DFT results

When KLaTi<sub>2</sub>O<sub>6</sub> (Fm-3m) (fixed KLaHf<sub>2</sub>O<sub>6</sub> cell) is calculated with MACE-MPA-0 (machine-learned potential), the polycrystalline shear modulus in the Voigt-Reuss-Hill approximation is 63.47 GPa, the VRH Young's modulus is 153.5 GPa, the c<sub>11</sub> is 148.2 GPa, the c<sub>12</sub> is 57.84 GPa, the c<sub>44</sub> is 79.69 GPa and the Poisson's ratio (Hill) is 0.209.
When MnCoPt<sub>3</sub>Ni<sub>3</sub> (P-4m2) (ε<sub>biax</sub> = -0.75% in the (001) plane) is calculated with DFT-r2SCAN, the density of electronic states g(E) within roughly 0.2 eV on either side of the Fermi level is 1.175 states/eV per atom, the spin polarization P close to the Fermi level is 14.91 % and the max. atomic spin moment m<sub>s</sub> is 3.596 μB.
We ran DFT-PBEsol on NaCl-type CdTe and found that its density of electronic states g(E) within roughly 0.2 eV on either side of the Fermi level is 0.448 states/eV per atom and its avg. Fermi velocity v<sub>F</sub> is 5.903 10⁵ m/s.
We ran DFT (LDA) on WMoSe<sub>2</sub>Te<sub>2</sub> (P-6m2) (ε<sub>biax</sub> = +1.5% in the (0001) plane) (remark: doubtful: the gap is so narrow that the bands may be inverted) and found that its effective mass of electrons is 0.63 m0.
We ran DFT-PBEsol on ScAlN<sub>2</sub> (P4/mmm) (strained +1.5% in shear between [100] and [001]) and found that its effective mass of electrons is 0.20 m0.
When CdSb (Pbca) (ε<sub>biax</sub> = -0.75% in the (001) plane) is calculated with DFT (LDA), the V/N is 27.3 A^3/atom. Experimentally, unstrained CdSb (Pbca) has a volume of 28.46 Å³/atom (diffraction).
We ran rev-vdW-DF2 on Ge and found that its polycrystalline shear modulus in the Voigt-Reuss-Hill approximation is 41.89 GPa, its VRH Young's modulus is 100.9 GPa, its c<sub>11</sub> is 98.71 GPa, its c<sub>12</sub> is 35.91 GPa, its c<sub>44</sub> is 50.82 GPa and its Poisson's ratio (Hill) is 0.204. In experiments on it, the shear modulus is 55.3 GPa, the Young's modulus is 132 GPa, the C11 is 129 GPa (cubic, single crystal, 298 K), the C12 is 48 GPa (diamond), the C44 is 67.1 GPa (diamond structure) and the Poisson's ratio is 0.27 (diamond, 300 K).
When rhombohedral LaAlO3 (R-3c) is calculated with DFT-PBEsol (remark: without LO-TO splitting), the highest-frequency Γ mode without LO–TO splitting is 755 cm⁻¹.
We ran SCAN on Cd3HgZn2Te6 (P3m1) and found that its effective mass of electrons is 0.05 m0.
When PbGe<sub>2</sub>SiO<sub>8</sub> (P3) is calculated with DFT-PBE, the V/N is 19.4 A^3/atom.
When CaMnFeP<sub>2</sub> (I-4m2) is calculated with SevenNet-0 (machine-learned potential), the polycrystalline shear modulus in the Voigt-Reuss-Hill approximation is 47.54 GPa, the VRH Young's modulus is 119.7 GPa, the c<sub>11</sub> is 216.1 GPa, the c<sub>12</sub> is 98.05 GPa, the c<sub>13</sub> is 58.57 GPa and the c<sub>33</sub> is 63.03 GPa.
When K<sub>3</sub>HI<sub>2</sub> (P4/mmm) is calculated with PET-OMat-S+D3(BJ) (machine-learned potential), the V/N is 41.5 A^3/atom.
We ran DFT-PBEsol on NbN (I4<sub>1</sub>md) and found that its D<sub>calc</sub> is 8.333 g/cm³, its average nearest-neighbor distance ⟨d<sub>NN</sub>⟩ is 2.205 Å, its lattice parameter a is 2.885 Å, its lattice constant c is 10.24 Å and its N-site bond length averaged over the 6 nearest neighbours is 2.219 Å. In experiments on NbN (cubic, Fm-3m), the density is 8.47 g/cm³ (298 K).
We ran PET-OMat-S (machine-learned potential) on alpha-NiS (ε<sub>biax</sub> = +1.2% in the (11-20) plane) and found that its V/N is 13.4 A^3/atom. When unstrained NiS (P63/mmc) is measured, the volume is 13.71 Å³/atom (300 K, diffraction).
We ran vdW-DF-cx on ScGaN<sub>2</sub> (Imma) (remark: doubtful: it includes the strain energy of another functional's geometry) and found that its energy relative to the P4/mmm ordering is -28.79 meV per atom.
When SnGeSi<sub>2</sub>O<sub>8</sub> (P1) (ε<sub>biax</sub> = +2.4% in the (001) plane) is calculated with PW91, the V/N is 15.4 A^3/atom.